Simulation summary

AlB$_2$N$_3$ (R32, no. 155) by rVV10 -> calculated minimum vertical band gap 2.212 eV
Hf$_2$ZrTiO$_8$ (I$\bar{4}$2m, no. 121) by HSEsol -> calculated minimum vertical band gap 5.172 eV
Li$_2$GeWO$_6$ (R$\bar{3}$, no. 148), +1.2% biaxial strain in the (10-10) plane by optB86b-vdW -> calculated minimum vertical band gap 2.887 eV
InGaSe$_2$ (R3m, no. 160) by HSE06@PBE -> calculated minimum vertical band gap 0.778 eV
P$_2$Te$_2$S, atomically thin sheet by GGA-PBE -> calculated minimum vertical band gap 0.797 eV
ScCN (C2/m, no. 12) by HSEsol -> calculated minimum vertical band gap 2.284 eV
K2SrH2Br2 (P4/mmm), at 4 GPa by HSE06@PBE -> calculated minimum vertical band gap 3.890 eV
LaYAl$_2$O$_6$ (I$\bar{4}$2m, no. 121), -1.2% uniaxial strain along [100] by DFT-LDA -> calculated minimum vertical band gap 3.499 eV
SnPtSe4, sheet, +2.4% uniaxial strain in its plane, at right angles to a shortest lattice vector by r²SCAN -> calculated minimum vertical band gap 1.400 eV
ScGa$_2$AlN$_4$ (P3m1, no. 156) by HSE -> calculated minimum vertical band gap 3.550 eV
Ca3SO6 (P21/m), on the lattice of Pb3SO6 by HSE06@PBE -> calculated minimum vertical band gap 3.991 eV
TiSi$_2$O$_6$ (C222, no. 21), +2% biaxial strain in the (001) plane, other dimensions held by r²SCAN -> calculated minimum vertical band gap 4.362 eV
Cs$_2$KYCl$_6$ (Fm$\bar{3}$m, no. 225) by GGA-PBEsol -> calculated minimum vertical band gap 5.146 eV
vacancy-ordered double perovskite cesium hexachloroplumbate(IV), at 3 GPa by HSE -> calculated minimum vertical band gap 2.120 eV
half-Heusler ZrCoAs by DFT-LDA -> calculated minimum vertical band gap 1.986 eV
Sr$_2$HfSnO$_6$ (P4/mmm, no. 123), at 5 GPa by GGA-PBE -> calculated minimum vertical band gap 3.330 eV
Ba$_2$TeSeO$_6$ (Pm, no. 6) by PW91 -> calculated minimum vertical band gap 3.169 eV
Rb$_4$ZrSe$_4$ (P$\bar{4}$3m, no. 215), on the lattice of Rb4TiSe4 by HSE -> calculated minimum vertical band gap 3.766 eV
potassium tellurite (K$_2$TeO$_3$) (P$\bar{3}$, no. 147) by HSE06@PBE -> calculated minimum vertical band gap 4.988 eV
Na2Sn2O3 (R-3m) by GW (G0W0 from PBE) -> calculated minimum vertical band gap 2.310 eV
B8N7P (Pm), +1.6% uniaxial strain along [010] by r²SCAN -> calculated minimum vertical band gap 0.919 eV
In$_5$AlP$_4$As$_2$ (P3m1, no. 156) by HSE06@PBE -> calculated minimum vertical band gap 1.118 eV
rutile-type silicon dioxide, at 8 GPa by PBE+D3(BJ) -> calculated minimum vertical band gap 5.697 eV; vs measured: SiO2 (P42/mnm) at ambient pressure: optical gap = 8.75 eV (single crystal, 290 K, optical absorption threshold)
Mg$_2$SiGeO$_6$ (R3, no. 146) by RPBE -> calculated minimum vertical band gap 4.017 eV